First-principles data

| compound | symmetry | system | theory | volume [Å³ per atom] | experimental value |
|---|---|---|---|---|---|
| tetragonal AlAgMg2Se4 | No. 121 | (001) plane strained biaxially by +0.8% | PBEsol | 25.2 | - |
| rhombohedral Ga4MgAs4Se | No. 160 | - | r2SCAN | 23.5 | - |
| rutile SnO2 | - | (100) plane strained biaxially by -0.75% | OFR2 | 12.1 | unstrained SnO2 (P42/mnm): volume = 11.92 Å³/atom (diffraction) |
| Ba3Sr3AsP2Br3 | Cm | - | PBEsol | 33.6 | - |
| orthorhombic ZnRuLa4 | No. 65 | - | vdW-DF | 37.1 | - |
| tetragonal ZnPt3VNb | No. 139 | - | SevenNet-0 (machine-learned potential) | 15.5 | - |
| RhCu | I41/amd | - | r2SCAN | 12.7 | - |
| ZrAl3-type Pd3In | I4/mmm | +2% biaxial strain in the (100) plane | PBEsol | 15.9 | - |
| tetragonal Al3LaMg4 | No. 123 | - | PET-MAD-S 1.6 (machine-learned potential) | 23.9 | - |
| tetragonal NbTa2 | No. 139 | - | HSE03+SOC | 18.0 | - |
| trigonal ordered Ga0.25Al0.75N | No. 156 | under an applied pressure of 15 GPa | r2SCAN | 10.0 | - |
| Cs2TiCl6 | P-3m1 | - | r²SCAN+SOC | 29.9 | Cs2TiCl6 (Fm-3m): volume = 29.64 Å³/atom (diffraction) |
| tetragonal Pd2Si | No. 139 | - | PBEsol | 15.1 | Pd2Si (P-62m): volume = 13.94 Å³/atom (diffraction) |
| In2Sb | C2/m | - | PBEsol | 26.4 | - |
| monoclinic NiV | No. 11 | uniaxially strained by +1.6% along [010] | MEAM (force field) | 12.5 | - |
| trigonal Zn3Se2Te | No. 156 | - | r²SCAN+SOC | 24.6 | - |